Calculated properties

| Formula | Space group | System | Method | Cell volume per atom [A^3/atom] | measured |
|---|---|---|---|---|---|
| tetragonal FeSrNO2 | P4/mmm, #123 | under biaxial strain of -2% in the (001) plane | SevenNet-0 (machine-learned potential) | 11.5 | - |
| trigonal AlB5N5P | P3m1, #156 | under 8 GPa pressure | PBE+D3(BJ) | 8.3 | - |
| Sr2ZrTiO6 | P4mm | - | PBEsol | 13.0 | - |
| trigonal molybdenum rhenium phosphide (MoReP2) | P-3m1, #164 | - | SCAN | 14.1 | - |
| trigonal cobalt nickel silicide (CoNi2Si6) | P-3m1, #164 | +2.4% strain applied along the [0001] axis | PBEsol | 12.9 | - |
| alpha-PbO2-type germanium dioxide | Pbcn, #60 | - | PBE | 9.5 | GeO2 (P42/mnm): volume 9.26 Å³/atom (diffraction) |
| cubic lead niobium oxide (PbNbO3) | Pm-3m, #221 | - | r2SCAN | 13.4 | - |
| rhombohedral IrAl5 intermetallic | R-3c, #167 | under biaxial strain of -1.6% in the (0001) plane | PET-OMat-S (machine-learned potential) | 15.1 | - |